Calculated properties

Compound, Space group, Case, Functional, Result, measured
AlB3SbAs3, Pm, -, r²SCAN, a-axis lattice constant 6.016 Å; unit cell dimension b 3.582 Å; c 6.303 Å; theoretical density 4.962 g/cc; mean nearest-neighbor separation 2.143 Å; interaxial angle β in the conventional cell 90.12 °, -
Mg2Zn3O5, R3m, -, HSE06, a-axis lattice constant 3.233 Å; c 39.42 Å; theoretical density 4.535 g/cc; mean nearest-neighbor separation 1.972 Å, -
Bi2GeO5, Cmc21, -, r²SCAN, a-axis lattice constant 15.72 Å; unit cell dimension b 5.519 Å; c 5.401 Å; theoretical density 8.088 g/cc; mean nearest-neighbor separation 1.956 Å; shortest center-to-vertex distance in the O coordination polyhedron 1.730 Å, "a = 15.667, b = 5.493, c = 5.376 Å (diffraction, on the paper's own axes)"
MgCd3Se2Te2, P3m1, at 8 GPa, PBEsol, a-axis lattice constant 4.229 Å; c 13.94 Å; theoretical density 5.961 g/cc; mean nearest-neighbor separation 2.573 Å; mean bond length between the Cd site and its 4 nearest neighbours 2.590 Å, -